Computed values

According to HSE06@PBE, MgO3Zn2 (Imm2, No. 44) (+1.2% [001] uniaxial strain) has a calculated smallest direct gap of 3.241 eV. In the lab, MgO3Zn2 (alloy, P63mc) shows a band gap of 3.99 eV (film, optical transmission).
At the HSE06@PBE level, ordered AlTe0.5Se0.25S0.25 (P3m1, No. 156) (uniaxial ε_[1-100] = +2%, ε⊥ = 0) shows a calculated smallest direct gap of 1.982 eV.
At the DFT-HSE06 level, Al7As3Sb4 (Cm, No. 8) shows a calculated smallest direct gap of 1.711 eV.
At the DFT-PBEsol level, HfZrTi2O8 (C2/m) (+0.5% biaxial strain in the (100) plane) shows a calculated smallest direct gap of 2.148 eV.
According to DFT-PBE, ordered BaHf0.5Zr0.5O3 (Fm-3m, No. 225) (+3% [110] uniaxial strain) has a calculated smallest direct gap of 3.116 eV.
According to PBE0, InAlN2 (P3m1) (+0.5% biaxial strain in the (0001) plane) has a calculated smallest direct gap of 2.623 eV. As measured, Al0.5In0.5N (alloy, wurtzite, P63mc) has an optical gap of 2.56 eV (film, sputtered on sapphire, degenerate n-type 10^20-10^21 cm-3, Burstein-Moss shifted).
At the GFN1-xTB (tight binding) level, ordered Sn0.125Si0.875C (Cm, No. 8) (-1.5% [001] uniaxial strain) shows a calculated smallest direct gap of 2.428 eV.
According to DFT-HSE06, GeIn3S7Sb (P3m1, No. 156) has a calculated smallest direct gap of 1.444 eV.
According to GW (G₀W₀@PBE), lanthanum scandium oxide (LaScO3) (P3m1, No. 156) has a calculated smallest direct gap of 5.572 eV. Experiment gives LaScO3 (Pnma) a band gap of 6.0 eV (onset of optical conductivity).
According to HSE06@PBE, WMoS2Se2 (P-6m2) (+1% uniaxial strain along [1-100]) has a calculated smallest direct gap of 1.043 eV. Measurements on WMoS2Se2 (alloy, P63/mmc) find an optical gap of 1.74 eV (nanostructure, UV-Vis absorbance).
At the DFT-PBE level, ordered Ba0.5Sr0.5TiO3 (P4/mmm, No. 123) shows a calculated smallest direct gap of 2.080 eV. Experimentally, Ba0.5Sr0.5TiO3 (alloy, Pm-3m) has a smallest direct gap of 3.96 eV (film, optical transmittance).
According to DFT-PBE, AlSe3Y (R-3c, No. 167) has a calculated smallest direct gap of 0.731 eV.
At the r²SCANh level, ScCuS2 (P3m1) (at 6 GPa) shows a calculated smallest direct gap of 2.477 eV. Experimentally, ScCuS2 (P3m1) at ambient pressure has a smallest direct gap of 2.3 eV (optical absorption).
According to HSE06@PBE, Ag2O6WZr (R-3, No. 148) has a calculated smallest direct gap of 3.352 eV.
At the PBE0@PBE level, AgGeNaO3 (Pmm2, No. 25) shows a calculated smallest direct gap of 2.826 eV.
At the HSE06@PBE level, AgK5S3 (P-62m, No. 189) (under biaxial strain of +1% in the (0001) plane) shows a calculated smallest direct gap of 2.112 eV.